| crystal | space group | system | experimental value | theory | volume per atom [Å³/atom] |
|---|---|---|---|---|---|
| tetragonal ordered W0.875Mo0.125 | P-4m2 | +0.8% strain applied along the [001] axis | - | EAM (force field) | 17 |
| Ba2BiSbO6 | R-3 | - | volume = 15.66 Å³/atom (diffraction) | MACE-MPA-0 (machine-learned potential) | 16 |
| tetragonal Sc2BC2 | I4/mmm | - | - | WC | 12 |
| FeNiB2 | Pmn21 | +1% biaxial strain in the (001) plane | - | LDA | 8 |
| Sn2S3Se | P3m1 | at 1.5 GPa | - | r2SCAN+D3(BJ) | 23 |
| Pb2O3 | P21/c | - | volume = 15.28 Å³/atom (diffraction) | r2SCAN | 16 |
| cubic YGa3 | Pm-3m | - | - | LDA+U | 18 |
| trigonal Bi5SbTe6 | P3m1 | biaxially strained by +0.75% in the (0001) plane | - | PBE+D3(BJ) | 33 |
| cuprite (Cu2O) | - | +3% strain applied along the [111] axis | unstrained Cu2O (Pn-3m): volume = 12.97 Å³/atom (diffraction) | MACE-MPA-0+D3(BJ) (machine-learned potential) | 13 |
| orthorhombic S | Pmma | - | S (Fddd): volume = 25.76 Å³/atom (298 K, diffraction) | LDA | 17 |
| trigonal In3Ga2BN6 | P3m1 | P = 2.5 GPa | - | PET-OMAD-S (machine-learned potential) | 12 |
| cubic TaRu3 | Pm-3m | - | - | LDA | 14 |
| orthorhombic TeMoO6 | Cmmm | - | - | r2SCAN | 15 |
| Sc2Al3BN6 | P3m1 | - | - | PBE | 11 |
| hexagonal ReB2 | P63/mmc | -2% uniaxial strain along [1-100] | unstrained ReB2 (P63/mmc): volume = 9.08 Å³/atom (diffraction) | r2SCAN | 9 |
| hexagonal Cs2CO3 | P63/mcm | - | Cs2CO3 (P21/c): volume = 21.21 Å³/atom (diffraction) | r2SCAN | 21 |
| Zr2TaTiSi4 | Pm | +1% uniaxial strain along [100] | - | PBEsol | 16 |
| rhombohedral ordered In0.2Ga0.8As0.8Sb0.2 | R3m | - | - | MACE-MPA-0 (machine-learned potential) | 26 |
| monoclinic V3Hf2Ta3C8 | Pm | biaxially strained by +3% in the (100) plane | - | PBEsol | 11 |
| hexagonal Sc2CO | P-6m2 | - | - | SevenNet-l3i5 (machine-learned potential) | 14 |
| HfTiN2 | P4/mmm | -0.5% biaxial strain in the (100) plane | - | PET-OMat-S (machine-learned potential) | 11 |
| rhombohedral RbLuSe2 | R-3m | - | volume = 29.06 Å³/atom (153 K, diffraction) | SevenNet-0+D3(BJ) (machine-learned potential) | 29 |
| rhombohedral ordered AgSe0.5S0.5 | R-3m | - | - | PBE | 20 |
| rhombohedral ordered Mg0.5Cd0.5S | R-3m | - | - | r2SCAN | 19 |